First-principles data

| Compound | Symmetry | Case | Theory | Remark | Computed electronic band gap [eV] | experiment |
|---|---|---|---|---|---|---|
| rutile MgF2 | P42/mnm | at 10 GPa | PBEsol | - | 7.5 | MgF2 (P42/mnm) at ambient pressure: band gap 12.2 eV |
| GaYN₂ | P3m1, trigonal | using the InGaN₂ cell parameters | HSEsol | - | 2.4 | - |
| Bi2Sb4Te9 | P-3m1 | -4.5% biaxial strain in the (0001) plane | HSE06 | - | 0.3 | - |
| InGa5P3As3 | Pm | +1% uniaxial strain along [001] | MS2 | - | 1.1 | - |
| Cs2Sn2Cl3Br3 | Cm | - | LDA | doubtful: the gap is so narrow that the bands may be crossed or inverted | 0.0 | CsSnCl1.5Br1.5 (alloy, Pm-3m): band gap 2.26 eV (diffuse reflectance) |
| ZnCdMg₂S₄ | I-42m, tetragonal | biaxially strained by -2.4% in the (001) plane | mBJ | - | 3.8 | - |
| Ta₂ScLuO₈ | P2, monoclinic | (001)-plane biaxial strain: -2.25%, cell clamped out of plane | r2SCANh | - | 5.6 | - |
| Ni7Au | Fm-3m | on the lattice of CuNi7 | PBEsol | - | 0.0 | - |
| AlRu₂Mo | Fm-3m, cubic | at 9 GPa | PBE | - | 0.0 | - |
| rutile ruthenium(IV) oxide | - | biaxially strained by -1% in the (001) plane | LDA | - | 0.0 | unstrained RuO2 (rutile, P42/mnm): band gap 0 eV (metallic, no gap) |
| Na₃N (sodium nitride) | P6₃/mmc, hexagonal | - | HSE06 | - | 0.2 | - |
| WAsSe₄ | I4₁/a, tetragonal | - | PBE | - | 0.0 | - |
| Sc₂O₃ (scandia) | R-3c, rhombohedral | using the In₂O₃ cell parameters | HSEsol | - | 5.6 | unstrained Sc2O3 (bixbyite, Ia-3): band gap 6.3 eV |
| Zn₄CdSSe₄ | Imm2, orthorhombic | - | HSEsol | - | 2.2 | - |
| GaAlB2N4 | P3m1 | +1.5% biaxial strain in the (0001) plane | HSE06@PBE | - | 4.5 | - |
| orthorhombic dicobalt phosphide | - | uniaxially strained by -1.5% along [001] | PBEsol | - | 0.0 | - |
| Sc₂SeTe₂ | R3m, rhombohedral | - | GW (G₀W₀@PBE) | - | 1.3 | - |
| TiWZn6 | P4/mmm | +3% biaxial strain in the (001) plane | vdW-DF2 | - | 0.0 | - |
| B1 zinc(II) oxide | - | - | PBEsol | - | 0.9 | ZnO (hexagonal): band gap 3.3 eV (4 K, direct) |
| 1T-platinum(IV) sulfide | - | biaxially strained by -3.6% in the (0001) plane | HSE06@PBE | - | 1.4 | unstrained PtS2 (P-3m1): band gap 0.95 eV |
| SnCu₃CdSiO₈ | R3m, rhombohedral | (0001)-plane biaxial strain: -3%, cell clamped out of plane | HSE06 | - | 3.2 | - |
| WMn₃P₂As₂ | Pm, monoclinic | - | PBEsol | - | 0.0 | - |
| Si₂GeC | P6₃mc, hexagonal | biaxially strained by +1.5% in the (0001) plane | LDA | - | 0.0 | - |
| MgZnO2 | R-3m | +1.2% shear strain between [11-20] and [1-100] | PBE | - | 2.0 | MgZnO2 (alloy, P63mc): band gap 4.5 eV (film) |